formula	symmetry	theory	average volume per atom [Å^3/atom]	experiment
ThCr2Si2C	P4/mmm	r²SCAN+rVV10	14.4	-
NiTiTeO6	P42nm	HSE	10.7	-
PtZn15Sn16Sb32	P-4	HSEsol	30.8	-
NbV3C2	Imma	r²SCAN	11.9	-
MgV2O4	I41/amd	r²SCAN	10.6	MgV2O4 (Fd-3m): volume = 10.66 Å³/atom (diffraction)
ZnInAsSe	Pca21	r²SCAN	25.6	-
KCa26O27	Fm-3m	r²SCAN0	13.8	-
SrSnGeO5	P-1	r²SCAN+rVV10	13.3	-
Sc4TiN4	R-3m	r²SCAN	12.4	-
Ba3SrSb2O9	P63/m	r²SCAN	16.4	Ba3SrSb2O9 (P-1): volume = 16.27 Å³/atom (298 K, diffraction)
Sr4Mg3CdCo4(PO4)8	P1	r²SCAN+U	11.9	-
Cu8Al15VO32	C2/m	r²SCAN+U	9.4	-
Ca2Pd5Bi3	Cmc21	r²SCAN+rVV10	21.2	-
Li2CuSn	F-43m	r²SCAN+rVV10	15.1	volume = 15.49 Å³/atom (diffraction)
Cs2Sn3I8	C2/m	HSE	52.7	-
MgZnO2	P3m1	HSE	11.9	-
SmMoO4Cl	C2/m	r²SCAN+rVV10	17.9	-
Bi2In3S7	C2/m	r²SCAN+rVV10	24.6	-
Ca4Ti3O10	Pbca	HSE	11.6	-
Fe7Au	Im-3m	r²SCAN	12.7	-
Mo11RuSi24	P1	r²SCAN	13.3	-
Pb24O23S	Amm2	HSE06+D3	19.6	-
CrTi3Se8	R-3m	r²SCAN+rVV10	22.2	-
Hf3Ni3Sb4	I-43d	HSE06+D3	17.5	-